With DFT (r2SCAN), we obtain for LuNi2Ge3 in I4/mmm a bulk modulus of 126 GPa.
Calculations on SrAl2S4 in Cccm with DFT (r2SCAN) yield a bulk modulus of 40 GPa.
With r2SCAN+rVV10, we obtain for Zr5Sn3B in P6_3/mcm a bulk modulus of 120 GPa.
Calculations on C2H6Te2 in C2/c with r2SCAN+D4 yield a bulk modulus of 9 GPa.
When MgWO4 (P2/c) is measured, the bulk modulus is 160 GPa (wolframite, powder, high-pressure x-ray diffraction). With r2SCAN+rVV10, we obtain for wolframite-type MgWO4 a bulk modulus of 155 GPa.
With DFT (r2SCAN), we obtain for BaPd5 in P6/mmm a bulk modulus of 111 GPa.
With r2SCAN+U, we obtain for LiNbO3-type FeInO3 a bulk modulus of 186 GPa.
Calculations on Fe3NiP2 in P-62m with DFT (r2SCAN) yield a bulk modulus of 179 GPa.
Calculations on KSrP3O9 in P-1 with r2SCAN+rVV10 yield a bulk modulus of 56 GPa.
With r2SCAN+rVV10, we obtain for In8As7P in F-43m a bulk modulus of 61 GPa.
With DFT (r2SCAN), we obtain for Y4Ni2Zn3 in P2/m a bulk modulus of 67 GPa.
With r2SCAN+rVV10, we obtain for Ag2MgSiTe4 in I-4 a bulk modulus of 46 GPa.
With DFT (r2SCAN), we obtain for Fe4Ir in I4/m a bulk modulus of 206 GPa.
With DFT (r2SCAN), we obtain for Ga2SiO5 in Pnnm a bulk modulus of 144 GPa.
With DFT (r2SCAN), we obtain for NaScSnO4 in Pmc2_1 a bulk modulus of 128 GPa.
Calculations on ZnTiNb2O8 in P2 with r2SCAN+rVV10 yield a bulk modulus of 188 GPa.
With DFT (r2SCAN), we obtain for MgCu2-type ZrZn2 a bulk modulus of 113 GPa.
Calculations on Hf2CoCuGe2 in P3m1 with DFT (r2SCAN) yield a bulk modulus of 155 GPa.
With DFT (r2SCAN), we obtain for RhPt5 in C2/m a bulk modulus of 256 GPa.
With DFT (r2SCAN), we obtain for RbMgBO3 in P2_13 a bulk modulus of 62 GPa.
With r2SCAN+U, we obtain for Fe11Ga13O32 in P-1 a bulk modulus of 199 GPa.
Calculations on Ti4CN in P2_1/c with DFT (r2SCAN) yield a bulk modulus of 205 GPa.
With r2SCAN+rVV10, we obtain for BaMg2P2 in P-3m1 a bulk modulus of 56 GPa.
Calculations on Cs2Ni3F8 in C2/m with r2SCAN+U yield a bulk modulus of 47 GPa.